Simulation summary

Formula & Symmetry & System & Functional & Remark & Result & experimental value \\
\hline
WTa & Cmmm & - & DFT (r2SCAN) & without LO-TO splitting & highest Γ-point phonon frequency 196 1/cm & - \\
NiZr$_{6}$Te$_{2}$ & P$\bar{6}$2m & -0.8% (10$\bar{1}$0) biaxial strain & SevenNet-l3i5 (machine-learned potential) & - & average volume per atom 21.3 Å3/atom & - \\
Sn$_{2}$Mn & I4/mcm & under uniaxial strain of -1% in the [100] direction & PET-OMat-S (machine-learned potential) & - & ΔE vs. the undeformed cell 0.866 meV/atom; uniaxial stress σ (positive in tension) -1.501 GPa & - \\
ordered Mg$_{0.25}$Cd$_{0.25}$Zn$_{0.5}$O & P3m1 & ordered P3m1 structure with 30% unlike-atom pairs & WC & doubtful: it includes the strain energy of another functional's geometry & energy relative to the P3m1 ordering with 20% unlike pairs -1.583 meV/atom & - \\
Nb$_{2}$Pb$_{3}$O$_{8}$ & C2 & - & DFT (r2SCAN) & doubtful: it includes the strain energy of another functional's geometry & enthalpy of formation -2.18 eV atom⁻¹ & - \\
VTaN$_{2}$ & P$\bar{6}$ & - & DFT (r2SCAN) & - & lattice parameter a 5.068 Å; unit-cell edge length c 5.564 Å; ρ 10.46 g/cc; ⟨d$_{NN}$⟩ 2.038 Å; minimum first-shell distance around Ta 2.015 Å; maximum distance from Ta to its first-shell neighbors 2.118 Å & - \\
Pt$_{2}$Si$_{3}$ & P6$_{3}$/mmc & - & DFT-PBE & - & lattice parameter a 3.940 Å; unit-cell edge length c 12.10 Å; ρ 9.685 g/cc; ⟨d$_{NN}$⟩ 2.478 Å; minimum first-shell distance around Pt 2.433 Å; maximum distance from Pt to its first-shell neighbors 2.737 Å & Pt2Si3 (P63/mmc): a = 3.841, c = 11.924 Å (film, X-ray diffraction) \\
Ga$_{2}$Zr$_{3}$ & P4/mbm & - & PET-OMat-S (machine-learned potential) & - & average volume per atom 20.1 Å3/atom & volume 19.94 Å³/atom (diffraction) \\
B1 GeC & - & - & WC & - & DOS within ~0.2 eV of E$_{F}$ 0.426 states/eV per atom; average electron speed at the Fermi level 7.238 10⁵ m/s & - \\
Pb4TeSe3 & Pm-3m & -2.4% uniaxial strain along [111] & DFT-PBEsol & - & ΔE vs. the undeformed cell 1.920 meV/atom; uniaxial stress σ (positive in tension) -0.915 GPa & - \\
Co$_{3}$Mn & Cmmm & - & MEAM (force field) & - & Hill shear modulus 52.04 GPa; aggregate Young's modulus Y (VRH) 142.8 GPa; Poisson's ratio (Voigt–Reuss–Hill average) 0.372; longitudinal acoustic velocity (polycrystalline average) 5.459 km/s; transverse wave speed c$_{T}$ in a polycrystalline solid 2.467 km/s; θ$_{D}$^el 369.6 K & - \\
h-WO$_{3}$ & P6/mmm & - & DFT-PBE & - & compression modulus 177 GPa & WO3 (P21/c): bulk modulus 27 GPa \\
chalcopyrite CdGeAs$_{2}$ & I$\bar{4}$2d & -0.75% (001) biaxial strain & DFT (r2SCAN) & - & strain perpendicular to the (001) plane 0.893 % & - \\
SnTi$_{2}$Sr$_{3}$O$_{9}$ & P4/mmm & - & DFT (r2SCAN) & doubtful: it includes the strain energy of another functional's geometry & enthalpy of formation -3.15 eV atom⁻¹ & - \\
NiMnCs$_{2}$F$_{6}$ & R3m & - & DFT (r2SCAN) & - & largest on-site spin moment 4.600 μB & - \\
Hg$_{3}$S$_{2}$Se & R3 & - & mBJ & - & hole conductivity effective mass (directional harmonic mean) 0.177 m_0 & - \\
Hg5S3Te2 & I-4m2 & - & PET-OMat-S (machine-learned potential) & - & average volume per atom 30.7 Å3/atom & - \\
Co$_{9}$Rh$_{2}$Ir & P$\bar{6}$2m & - & DFT (r2SCAN) & doubtful: the average over energy may be far from the value at the Fermi level itself, and can even change the other way & DOS within ~0.4 eV of E$_{F}$ 0.876 states/eV per atom & - \\
alpha-Li$_{2}$O & - & - & HSE06@PBE & - & calculated band gap 6.60 eV & band gap 8.0 eV \\
CeAu4Si2 & Cmmm & -3% biaxial strain in the (100) plane & DFT-PBE & - & lattice parameter a 4.521 Å; unit-cell parameter b 13.55 Å; unit-cell edge length c 4.239 Å; ρ 12.59 g/cc; ⟨d$_{NN}$⟩ 2.539 Å; minimum first-shell distance around Si 2.305 Å & - \\
TaW2MoN4 & P-3m1 & -0.8% biaxial strain in the (0001) plane & MACE-MPA-0 (machine-learned potential) & - & ΔE vs. the undeformed cell 3.544 meV/atom; mean in-plane stress σ$_{∥}$ (positive = tensile) -7.115 GPa & - \\
Ni$_{2}$MgO$_{3}$ & P$\bar{3}$m1 & -2% (0001) biaxial strain & DFT-PBEsol & - & lowest zone-centre optic mode frequency (negative when imaginary) 165.4 1/cm & - \\
Ga$_{8}$Co$_{4}$Zr & I4/mmm & - & DFT-PBE & - & lattice parameter a 8.428 Å; unit-cell edge length c 5.151 Å & - \\
Sc2O3 & P6/mmm & - & DFT-PBEsol & - & ρ 3.145 g/cc; ⟨d$_{NN}$⟩ 2.112 Å; lattice parameter a 5.484 Å; unit-cell edge length c 2.796 Å; Sc-site bond length averaged over the 6 nearest neighbours 2.112 Å & Sc2O3 (Ia-3): density 3.864 g/cm³ (powder, given as specific gravity) \\
ordered Mg$_{0.5}$Zn$_{0.5}$Al$_{2}$O$_{4}$ & F$\bar{4}$3m & - & HSE06@PBE & - & calculated band gap 6.38 eV & - \\
TiGeSi & C2/c & +1.6% biaxial strain in the (001) plane & BLYP & - & average volume per atom 16.7 Å3/atom & - \\
TaMoCSi & R3m & - & DFT (r2SCAN) & - & average volume per atom 13.6 Å3/atom & - \\
ordered BiSbS$_{0.5}$Te$_{2.5}$ & Pm & under uniaxial strain of +1.5% in the [100] direction & PBE+D3(BJ) & - & average volume per atom 31.4 Å3/atom & - \\
γ-Nb$_{4}$N$_{3}$ & - & (001)-plane biaxial strain: -3.6%, cell clamped out of plane & PET-OMat-S (machine-learned potential) & - & ΔE vs. the undeformed cell 78.59 meV/atom; mean in-plane stress σ$_{∥}$ (positive = tensile) -31.66 GPa & - \\
BaSnO3 & R32 & - & PBE+D3 & doubtful: it includes the strain energy of another functional's geometry & enthalpy of formation -1.92 eV atom⁻¹ & - \\
WAlCAs & P3m1 & - & DFT-PBEsol & - & resistivity–mean free path product in the basal plane 12.81 10⁻¹⁶ Ω m²; (ρλ)_c 4.880 10⁻¹⁶ Ω m² & - \\
ZrLaBr$_{2}$ & R3m & -0.5% (0001) biaxial strain & PBE+D3(BJ) & - & average volume per atom 28.6 Å3/atom & - \\